Calculated properties

crystal & space group & system & theory & remark & work function φ [eV] & experimental value \\
\hline
Zr10Ga6N & P-31m & (11-20) surface, 8.1 Å film & BEEF-vdW & - & 4.40 & - \\
3R-AgInO$_2$ & - & (10$\bar{1}$0) face, 5.7 Å thick film & WC & - & 5.49 & - \\
TiVN & P3m1, trigonal & (11$\bar{2}$0) face, 7.2 Å thick film & PBEsol & - & 3.37 & - \\
Hf$_3$TaNb$_2$C$_6$ & C2/m, monoclinic & (010) face, 14.4 Å thick film & r2SCAN+SOC & - & 3.56 & - \\
triclinic IrTe$_2$ & - & (001) face, 8.5 Å thick film & optB88-vdW & - & 5.07 & IrTe2 (P-3m1): work function = 5.3 eV (single crystal, (001) face, 298 K, photoemission secondary-electron edge) \\
Ti6CN3 & P21/m & (100) surface, 8.0 Å film & PBEsol & - & 3.28 & - \\
Ta$_8$Rh & - & slab cut parallel to the (110) plane, t ≈ 14 Å, outermost Ta atoms replaced with V & HSE06 & doubtful & 3.24 & - \\
ScAgAs2 & - & (101) film, about 11 Å thick (on the ordered crystal's own axes) & PBEsol & - & 3.52 & - \\
Ru3Rh & Imm2 & (100) surface, 6.7 Å film & HSE06 & - & 4.53 & - \\
PdAu$_2$Zn$_6$ & C2/m, monoclinic & (100) face, 8.3 Å thick film & HISS & doubtful & 4.14 & - \\
MnGaSn & I4/mmm, tetragonal & (001) face, 6.1 Å thick film & HSE06 & doubtful & 4.74 & - \\
ScAgGa & Immm & (100) surface, 6.7 Å film & r2SCAN+D3(BJ)-ATM & - & 4.27 & - \\
Ir & P63/mmc & (0001) surface, 6.6 Å film & PBEsol & - & 5.80 & Ir (Fm-3m): work function = 5.27 eV (thermionic) \\
VMoRu & P4/nmm, tetragonal & (001) face, 9.2 Å thick film & PBEsol & - & 4.20 & - \\
Pt$_3$Cu$_4$ & R3m, rhombohedral & (11$\bar{2}$0) face, 5.3 Å thick film & HSE06 & - & 4.87 & - \\
CrAu$_8$Ag$_2$ & P$\bar{1}$, triclinic & (010) face, 9.8 Å thick film & HISS & not the ground state & 4.81 & - \\